| Compound | Symmetry | System | Functional | Remark | Result | experiment |
|---|---|---|---|---|---|---|
| monoclinic ScInN2 (scandium indium nitride) | C2/m | +1.6% biaxial strain in the (001) plane, other dimensions held | PET-OMAD-S (machine-learned potential) | - | strain energy per atom 8.256 meV atom⁻¹; mean biaxial stress (tension positive) 6.764 GPa | - |
| orthorhombic VNb2TaS8 (vanadium niobium tantalum sulfide) | Cmmm | - | GGA-PBE | doubtful | highest spin moment of any atom 1.306 μB | - |
| rhombohedral AgCrS2 (silver chromium sulfide) | R3m | spins alternating (10-11) planes | HSEsol | - | calculated bandgap 1.65 eV | - |
| tetragonal SrTiO3 | I4/mcm | - | GGA-PBE | - | lattice parameter along the a axis 5.564 Å; c-axis lattice parameter 7.904 Å; density ρ 4.980 g/cm^3; mean nearest-neighbour distance 2.114 Å; shortest Sr–neighbor distance in the first coordination shell 2.673 Å; longest Sr bond length in the first coordination shell 2.909 Å | a = 5.51, c = 7.798 Å (tetragonal, below 105 K); SrTiO3 (Pm-3m): density = 5.13 g/cm³ (synthetic) |
| Co2SiO4 | Fd-3m | +1% biaxial strain in the (001) plane, other dimensions held | GGA-PBE | - | magnetic moment per atom 0.86 Bohr magnetons per atom | - |
| monoclinic intermetallic PtAgCu4 | Pm | - | LDA | doubtful: it includes the strain energy of another functional's geometry | formation energy -0.02 eV/atom | - |
| cubic intermetallic Ag3Mo | Fm-3m | - | r²SCAN | not the ground state; doubtful: the cell isn't fully relaxed | magnetic moment per atom 0.03 Bohr magnetons per atom | - |
| hexagonal Sr3PbV2O9 (strontium lead vanadium oxide) | P-62c | - | PBE+U | - | magnetic moment per atom 0.00 Bohr magnetons per atom | - |
| NaCl-type ZrP | - | at 2.5 GPa | r²SCAN | - | N(E) within ~0.2 eV of E_F 0.441 states/eV per atom; mean Fermi velocity ⟨v_F⟩ 8.274 10⁵ m/s | - |
| Ba2TiSnO6 | Fm-3m | - | GGA-PBE | - | volume per atom 13.8 Å³/atom | - |
| TiMn2 | P63/mmc | +1.2% biaxial strain in the (0001) plane | r²SCAN | - | volume per atom 15.8 Å³/atom | unstrained TiMn2 (P63/mmc): volume = 13.27 Å³/atom (diffraction) |
| rhombohedral ScAlIn2O6 (scandium aluminum indium oxide) | R3 | -1.5% uniaxial strain along [0001] | PW91 | - | calculated lowest direct band-gap energy E_dir 2.661 eV | - |